Calculated properties

Pt2Si in I4/mmm / PBE+D3 / unit cell dimension a: 3.938 Å / unit-cell edge length c: 5.922 Å [measured: a = 3.933, c = 5.91 Å]
modified-fluorite RuO₂ / revPBE / unit cell dimension a: 4.899 Å [measured: a = 4.859 Å (time-of-flight neutron powder diffraction)]
Cu in Fm3̄m, cubic / LAK / unit cell dimension a: 3.656 Å [measured: a = 3.615 Å (fcc)]
NbI₅ in P1̄, triclinic / MS2 / unit cell dimension a: 7.302 Å / b-axis lattice constant: 7.863 Å / unit-cell edge length c: 10.558 Å / angle between the b and c axes: 109.54 deg / crystallographic angle β: 91.32 deg / angle between the a and b axes: 115.88 deg [measured: a = 7.591, b = 10.322, c = 6.977 Å (X-ray diffraction, on the paper's own axes)]
GdScO3 in Pnma / rev-vdW-DF2 / unit cell dimension a: 5.755 Å / b-axis lattice constant: 7.942 Å / unit-cell edge length c: 5.481 Å [measured: a = 5.745, b = 7.931, c = 5.481 Å (orthorhombic perovskite, Pnma setting, powder X-ray diffraction, on the paper's own axes)]
La10OSe14 in I41/acd / r2SCAN+D4 / unit cell dimension a: 15.946 Å / unit-cell edge length c: 21.091 Å [measured: a = 15.92, c = 21.065 Å (293 K, diffraction)]
delafossite CuFeO2 in R-3m / PBE+D3 / unit cell dimension a: 3.024 Å / unit-cell edge length c: 17.161 Å [measured: a = 3.04, c = 17.17 Å (3-layer polytype, powder)]
Tl2Cu2SnS4 in Ibam / vdW-DF2 (remark: it relaxed far from the starting structure) / unit cell dimension a: 6.050 Å / b-axis lattice constant: 11.806 Å / unit-cell edge length c: 13.706 Å [measured: a = 5.379, b = 11.268, c = 13.413 Å (175 K, diffraction, on the paper's own axes)]